GGA-PBEsol gives CoB (Pm-3m) a volume per atom of 7 A^3/atom. When CoB (Pnma) is measured, the volume is 7.86 Å³/atom (diffraction).

DFT-LDA gives Mo a volume per atom of 15 A^3/atom. Experimentally, it has a volume of 15.58 Å³/atom (diffraction).

GGA-PBEsol predicts that AlB3N4 (P-43m, no. 215) has a volume per atom of 7 A^3/atom.

SevenNet-0 (machine-learned potential) predicts that NaAlSi (P4/nmm) (-1% biaxial strain in the (001) plane) has a volume per atom of 21 A^3/atom. Experimentally, unstrained NaAlSi (P4/nmm) has a volume of 21.03 Å³/atom (diffraction).

GGA-PBE gives AlBN2 (P-4m2, no. 115) a volume per atom of 8 A^3/atom.

DFT-LDA predicts that alpha-Ca has a volume per atom of 38 A^3/atom. Experimentally, Ca (Fm-3m) has a volume of 43.34 Å³/atom (diffraction).

r2SCAN meta-GGA predicts that AlGaP2 (R3m) has a volume per atom of 20 A^3/atom.

GGA-PBEsol predicts that alpha-Zr ((0001) in-plane biaxial strain of +2%) has a volume per atom of 23 A^3/atom. As measured, unstrained Zr (P63/mmc) has a volume of 23.28 Å³/atom (diffraction).

r2SCAN+D3(BJ) predicts that rutile GeO2 (P42/mnm) has a volume per atom of 9 A^3/atom. Experimentally, GeO2 (P42/mnm) has a volume of 9.21 Å³/atom (diffraction).

DFT-LDA predicts that Rh2CaP2 (I4/mmm, no. 139) has a volume per atom of 15 A^3/atom.

rigid-ion Morse (force field) predicts that Ruddlesden-Popper SnBa2O4 (I4/mmm, no. 139) (under uniaxial strain of +1.6% in the [001] direction) has a volume per atom of 17 A^3/atom. Experimentally, unstrained SnBa2O4 (I4/mmm) has a volume of 16.17 Å³/atom (diffraction).

GGA-PBEsol gives VHfN2 (R3m, no. 160) a volume per atom of 13 A^3/atom.